DFT results

[revPBE] L12 PtNi3: net magnetization = 0.63 μB/atom; vs experiment: saturation moment per atom = 0.415 μB (Cu3Au type, 0 K, ordered state)
[HSE06@PBE] hexagonal GST in P-3m1, No. 164: computed smallest valence-to-conduction band gap at the same k-point = 0.486 eV; vs experiment: optical gap = 0.5 eV (hexagonal)
[PET-MAD-S 1.6 (machine-learned potential)] orthorhombic SnWO5 in Pmn21, No. 31 (remark: without LO-TO splitting): maximum zone-center phonon frequency (no LO-TO splitting) = 965 1/cm
[LDA] monoclinic Al6Se7 in P21/m, No. 11 (remark: doubtful: it includes the strain energy of another functional's geometry): E_form = -0.67 eV per atom
[PBE] ScVC2 in R-3m, -2.4% biaxial strain in the (10-10) plane: computed band gap = 0.00 eV
[PBE] orthorhombic HfMoWTiO8 in Pmmm, No. 47, (100) in-plane biaxial strain of -1%: computed band gap = 0.00 eV
[PET-OMAD-S (machine-learned potential)] hexagonal indium nitride in P63/mmc, No. 194: volume = 13.0 Å^3/atom; vs experiment: InN (P63mc): volume = 15.39 Å³/atom (diffraction)
[r2SCAN] AuIn2Sn2Sb in R3m, +1.2% biaxial strain in the (0001) plane (remark: doubtful): strain energy per atom = 1.795 meV/atom
[PBE+U] monoclinic RbCoCrF6 in C2/m, No. 12: lattice parameter a = 12.89 Å, cell parameter along the b axis = 7.329 Å, c-axis length = 7.424 Å, conventional-cell β = 125.0 deg
[PBE] hexagonal Ru3Ni in P-6m2, No. 187: lowest ω_opt(Γ) (< 0 if imaginary) = 125.4 1/cm
[SevenNet-0 (machine-learned potential)] Hf2NbTiO8 in P-42m, -1.5% biaxial strain in the (001) plane: strain energy per atom = 5.835 meV/atom, average in-plane stress (σ_xx + σ_yy)/2 (tensile > 0) = -5.754 GPa
[PET-OMAD-S (machine-learned potential)] tetragonal Cs2CuSbF6 in P4/mmm, No. 123, 2.5 GPa: volume = 17.3 Å^3/atom
[PBE+D3(BJ)] WSeTe in P63mc: lowest ω_opt(Γ) (< 0 if imaginary) = 27.53 1/cm
[PBEsol] NbMoCSi in R3m: density of states N(E) averaged over approximately E_F ± 0.2 eV = 0.857 states/eV per atom, average electron speed at the Fermi level = 3.624 10⁵ m/s
[PBE+SOC] L12 PtAu3 in Pm-3m, No. 221: average electron speed at the Fermi level = 5.990 10⁵ m/s
[GFN1-xTB (tight binding)] trigonal In3AlGa2P6 in P31m, No. 157: Voigt–Reuss–Hill shear modulus = 31.65 GPa, E_VRH = 82.62 GPa, C11 = 114.2 GPa, C12 = 49.99 GPa, C13 = 41.06 GPa, C33 = 145.2 GPa
[PBE] CsCl-type SiRu in Pm-3m: bulk modulus K = 258 GPa
[PBEsol] delta-tungsten mononitride, -1.5% biaxial strain parallel to (11-20), zero out-of-plane strain (remark: without LO-TO splitting): maximum zone-center phonon frequency (no LO-TO splitting) = 527 1/cm
[vdW-DF] cubic MoAg6 in Fm-3m, No. 225 (remark: doubtful: it includes the strain energy of another functional's geometry): E_form = 0.57 eV per atom
[LDA] Cu3Au-type Ni3Mn (remark: without LO-TO splitting): maximum zone-center phonon frequency (no LO-TO splitting) = 310 1/cm
[r2SCAN] orthorhombic tricobalt carbide in Pnma, No. 62: volume = 9.0 Å^3/atom
[PBEsol] Rb2AgInBr6 in Fm-3m, +2.4% biaxial strain in the (001) plane, other dimensions held: strain energy per atom = 6.206 meV/atom, average in-plane stress (σ_xx + σ_yy)/2 (tensile > 0) = 1.228 GPa
[r2SCAN] orthorhombic Hf3TiN4 in Pmm2, No. 25, uniaxial strain ∥ [001]: -2.25%: lattice parameter a = 3.113 Å, cell parameter along the b axis = 5.371 Å, c-axis length = 5.228 Å, density = 12.15 g/cm³, average nearest-neighbor distance = 2.193 Å, minimum distance from Ti to its nearest neighbors = 2.178 Å
[r2SCAN] orthorhombic PdNiGe2 in Pmn21, No. 31, (001) in-plane biaxial strain of +0.75%: volume = 14.9 Å^3/atom
[PBEsol] tetragonal cadmium ferrite in I41/amd, No. 141, (001) in-plane biaxial strain of -1%: lattice strain perpendicular to the (001) planes = 1.347 %
[LDA] tetragonal YLaN2 in P4/mmm, No. 123: computed band gap = 0.00 eV
[SevenNet-0 (machine-learned potential)] orthorhombic YScGaN3 in Imm2, No. 44: Voigt–Reuss–Hill shear modulus = 65.38 GPa, E_VRH = 175.7 GPa, Voigt-Reuss-Hill Poisson ratio ν_VRH = 0.344, longitudinal sound speed in the polycrystalline material = 7.019 km/s, transverse sound velocity v_t of the polycrystalline aggregate = 3.423 km/s, θ_D from elastic constants = 497.6 K
[PBEsol] CeZn5 in P6/mmm, +1.2% biaxial strain in the (11-20) plane: net magnetization = 0.10 μB/atom
[MACE-MPA-0 (machine-learned potential)] cubic YTaReZn in F-43m, No. 216: Voigt–Reuss–Hill shear modulus = 41.95 GPa, E_VRH = 114.8 GPa, C11 = 192.0 GPa, C12 = 122.7 GPa, C44 = 47.65 GPa, Voigt-Reuss-Hill Poisson ratio ν_VRH = 0.369
[revPBE] tetragonal TiNb2N3 in P4/mmm, No. 123 (remark: doubtful: it includes the strain energy of another functional's geometry): E_form = -1.27 eV per atom
[PBEsol] c-hafnium oxide: computed band gap = 3.75 eV; vs experiment: HfO2 (phase not stated): band gap = 6.07 eV
[PET-MAD-S 1.6 (machine-learned potential)] GaB4N3As2 in R3m: lowest ω_opt(Γ) (< 0 if imaginary) = 80.69 1/cm